crystal; symmetry; system; theory; result; observed
HfMnNi4Ga2; R-3m; -; DFT (r2SCAN); E_f -0.44 eV per atom; -
Hf3TiN4; R-3m; -; DFT (r2SCAN); volume per atom 11.1 Å3/atom; -
tetragonal KLaPb4Se6; I41/amd; temperature: 600, bands: hse06, carriers: holes, doping: 19; AMSET without the carriers' screening of phonons (r2SCAN's bands fitted to HSE06's, with spin-orbit coupling); "AMSET hole drift mobility at T = 600 K 29 cm² V⁻¹ s⁻¹; AMSET hole mobility along the second-best axis at 600 K 43 cm² V⁻¹ s⁻¹; relative contribution of polar optical phonons to hole scattering in the pure crystal at 600 K 98 %; intrinsic hole–polar-phonon scattering rate at 600 K 161.0 per ps; hole mobility at p = 10¹⁹ cm⁻³ and 600 K (AMSET) 27 cm² V⁻¹ s⁻¹; hole conductivity σ_p from AMSET (10¹⁹ holes/cm³, 600 K) 43 S/cm"; -
SbOF; P212121; -; r2SCAN+D4; magnetic moment 0.00 Bohr magnetons per atom; -
Mo3O7F2; Amm2; wavelength: 555, thickness: 200; DFT (PBEsol); "plasma energy (minimum over polarisation directions) 2.20 eV; second-largest principal plasma energy ħω_p as a fraction of the largest 0.75; transparency bandwidth above the lowest plasmon energy 0.80 eV; reflectance at 555 nm 12 %; −ε′/ε″ (555 nm) 0.00; L* 41"; -
orthorhombic Be2SSe2Zn; Imm2; -; DFT (r2SCAN); magnetic moment 0.00 Bohr magnetons per atom; -
monoclinic O5Sb2Si; C2/c; -; Meep, on r2SCAN+rVV10 with the gap of HSE06; "ER of the wire-grid polarizer (WGP) at 193 nm 29.1 dB; wire grid polarizer transmission (193 nm) 27 %"; -
trigonal Be3N; P-3m1; -; DFT (r2SCAN); volume per atom 8.5 Å3/atom; -
rhombohedral Br3KMg; R-3; -; DFT (r2SCAN); magnetic moment 0.00 Bohr magnetons per atom; -
cubic AlLa3O; Pm-3m; -; r2SCAN+rVV10, with independent particles; "extinction coefficient k of the film at 193 nm 1.72; thin-film refractive index (n) at λ = 193 nm 0.98; thickness for OD 3 at 193 nm 66 nm"; -
trigonal As2F4HfPr2; P-3m1; -; r2SCAN, of the electrons alone, at long wavelengths; "birefringence Δn 1.186; real part of the refractive index 3.145"; -
monoclinic Pd9Sb3Sr2; C2/c; -; DFT (r2SCAN); K_0 96 GPa; -
monoclinic MnO12V5; P2/c; -; r2SCAN+U; "D_calc 4.63 g cm⁻³; energy above the convex hull of competing phases 14 meV/atom"; -
monoclinic Ga4O8Sn; C2/m; -; hybrid DFT (HSE06); E_f -1.89 eV per atom; -
hexagonal CuIn3Ru2Zr3 (10-10); P-62m; -; DFT (r2SCAN); work function 4.06 eV; -
orthorhombic Pt3Rb4S5; Fmmm; -; DFT (r2SCAN); "a-axis lattice thermal conductivity at 300 K (r2SCAN, phonon BTE) 0.95 W m-1 K-1; lattice thermal conductivity along the b axis at 300 K (BTE, r2SCAN) 1.61 W m-1 K-1; lattice thermal conductivity along the c axis at 300 K (BTE, r2SCAN) 0.54 W m-1 K-1; Λ at κ_cum/κ_L = 0.5 (r2SCAN phonon BTE, 300 K) 9.9 nm; direction-averaged phonon thermal conductivity of the isotopically pure crystal at 300 K from the Boltzmann transport equation with r2SCAN 1.04 W m-1 K-1; relative weight of four-phonon processes in the scattering of heat-conducting phonons at 300 K (r2SCAN Boltzmann transport) 13.9 %"; -
tetragonal Bi2O6SeTh2; I4/mmm; -; Meep, on r2SCAN with the gap of HSE06; "ER of the wire-grid polarizer (WGP) at 248 nm 46.3 dB; wire grid polarizer transmission (248 nm) 42 %"; -
monoclinic HfTe2W; P21/m; -; vdW-DF3-opt2; volume per atom 24.8 Å3/atom; -
rhombohedral Cs3Rb6Re12SeTe29Tl3; R3; -; Boltzmann equation in r2SCAN+rVV10; "relative coherence contribution to the lattice thermal conductivity at 300 K (dispersion-corrected r2SCAN) 64 %; lattice thermal conductivity anisotropy ratio κ_max/κ_min at 300 K (BTE, r2SCAN) 1.04; lowest principal lattice thermal conductivity at 300 K from the phonon Boltzmann equation with r2SCAN force constants 0.17 W m-1 K-1; r2SCAN+vdW average phonon linewidth-to-frequency ratio at 300 K 5.3 %; Tr(κ_L)/3 at 300 K from DFT (r2SCAN) and the Boltzmann transport equation 0.18 W m-1 K-1"; -
triclinic Be5F12LiNO; P1; -; r2SCAN+rVV10; magnetic moment 0.00 Bohr magnetons per atom; -
Al3SiP2ON7; Pm; -; DFT (r2SCAN); E_f -1.33 eV per atom; -
trigonal IrTe2; P-3m1; -; DFT (r2SCAN); "width of the photon-energy range with indefinite permittivity 0.00 eV; C*_ab 4; L* 74; redness (a*) -1; b* value -4; plasma energy (minimum over polarisation directions) 4.19 eV"; -
orthorhombic ordered Hf0.5Ti0.5O2; P212121; -; DFT (r2SCAN); ε(0) 54.1; Hf0.5Ti0.5O2 (alloy, Pbcn): static permittivity 33 (293 K, dielectric measurement at 1 kHz)
tetragonal NTaW; P4/nmm; -; DFT (r2SCAN); volume per atom 12.4 Å3/atom; -
orthorhombic GeMn2O12Ti3; Cmm2; -; r2SCAN+U; calculated band gap E_g 1.38 eV; -
monoclinic Y3CH; C2/m; -; DFT (r2SCAN); K_0 60 GPa; -
cubic AlSe8Zr4; F-43m; -; r2SCAN+rVV10; volume per atom 24.2 Å3/atom; -
tetragonal Al2OsRe2; I4/mmm; -; DFT (r2SCAN); volume per atom 14.0 Å3/atom; -
rhombohedral Ge4MgSe5; R3m; -; r2SCAN+rVV10; E_f -0.40 eV per atom; -
FeNiSb6; Pn-3; -; DFT (r2SCAN); magnetic moment 0.00 Bohr magnetons per atom; -
MgIn2P2; P63/mmc; temperature: 300; Boltzmann equation in PET-MAD, on a structure that the potential relaxed and DFT didn't; "proportion of lattice thermal conductivity due to interband phonon tunnelling at 300 K (Boltzmann transport, machine-learned interatomic potential) 5.72 %; Γ_4ph/Γ_total of heat-carrying modes (300 K, BTE, ML potential) 7.2 %; Λ_50 at 300 K (phonon BTE, MLIP) 30.1 nm; 300 K lattice thermal conductivity (LTC) along a from the Peierls–Boltzmann equation using a machine-learned potential 3.00 W m-1 K-1; b-axis lattice thermal conductivity at 300 K (machine-learned interatomic potential, phonon BTE) 3.00 W m-1 K-1; lattice thermal conductivity along the c axis at 300 K (BTE, MLIP) 3.70 W m-1 K-1"; -
cubic AcAlO3; Pm-3m; temperature: 300; Boltzmann equation in r2SCAN; "r²SCAN-calculated mean κ_ph at 300 K 15.8 W m-1 K-1; lowest principal lattice thermal conductivity at 300 K from the phonon Boltzmann equation with r2SCAN force constants 15.80 W m-1 K-1; lattice thermal conductivity anisotropy ratio κ_max/κ_min at 300 K (BTE, r2SCAN) 1.00; r2SCAN average phonon linewidth-to-frequency ratio at 300 K 1.5 %; proportion of κ_L due to wave-like phonon tunnelling at 300 K (Boltzmann equation, r2SCAN) 2.56 %"; -